First-principles data

## monoclinic Ti3Zn2O8 (space group P21)
DD-RSH-CAM with spin-orbit coupling results
calculated band gap: 7.33 eV

## tetragonal Cu2Pd6Ti12Hf5 (space group I4/mmm)
PBEsol results
calculated band gap: 0.00 eV

## triclinic RuPtCu2O5 (space group P-1)
r2SCAN+U results
calculated band gap: 0.80 eV

## rhombohedral BaGeB2O6 (space group R-3c)
HSE06 results
calculated band gap: 6.19 eV

## orthorhombic K2CuMn2S4H (space group Pmc21)
HSE06 results
calculated band gap: 2.89 eV

## orthorhombic Hf2N2Te (space group Cmc21)
HSE06 results
calculated band gap: 2.17 eV

## monoclinic cerium orthovanadate (CeVO4) (space group P2/c)
HSE06 results
calculated band gap: 1.31 eV
experiment: CeVO4 (I41/amd): band gap = 1.8 eV (powder, diffuse reflectance)

## monoclinic Zn3Sb2P4 (space group P21/c)
r2SCAN+rVV10 results
calculated band gap: 0.46 eV

## tetragonal Cu4PdNi2Co3 (space group P4/mmm)
r2SCAN results
calculated band gap: 0.00 eV

## Sr2Gd2O5 (space group Pbam)
r2SCAN results
calculated band gap: 3.54 eV

## hexagonal FeCuLu2O5 (space group P-6m2)
r2SCAN+U results
calculated band gap: 1.71 eV

## monoclinic CuY3Te5 (space group Cm)
r2SCAN results
calculated band gap: 0.56 eV

## triclinic Ta10MnCu8F60 (space group P-1)
r2SCAN+U results
calculated band gap: 2.86 eV

## monoclinic Fe2NiSiO6 (space group C2/m)
HSE06 results
calculated band gap: 3.10 eV

## monoclinic Cs9C2N2I7 (space group P2/m)
HSE06 results
calculated band gap: 4.92 eV

## orthorhombic WTeO6 (space group Imma)
HSE06 results
calculated band gap: 3.80 eV

## rhombohedral calcium tin oxide (CaSnO3) (space group R-3)
HSE06 results
calculated band gap: 4.85 eV
experiment: band gap = 4.4 eV (powder, optical absorption)

## orthorhombic NiMg2P2 (space group Pnma)
r2SCAN+rVV10 results
calculated band gap: 0.00 eV

## claudetite (As2O3) (space group P21/c)
HSE06+D3 results
calculated band gap: 5.03 eV
experiment: band gap = 4.0 eV (monoclinic)

## orthorhombic RuFeCaO4 (space group Pnma)
r2SCAN+U results
calculated band gap: 0.34 eV

## tetragonal TcNbO4 (space group I41md)
HSE06 results
calculated band gap: 1.89 eV

## BaNi2Cl6 (space group P21/m)
r2SCAN+U results
calculated band gap: 2.98 eV

## tetragonal In3CuSb2Te2 (space group P-4m2)
HSE06 results
calculated band gap: 0.56 eV

## rhombohedral Si2O3NH (space group R-3m)
HSE06 results
calculated band gap: 5.94 eV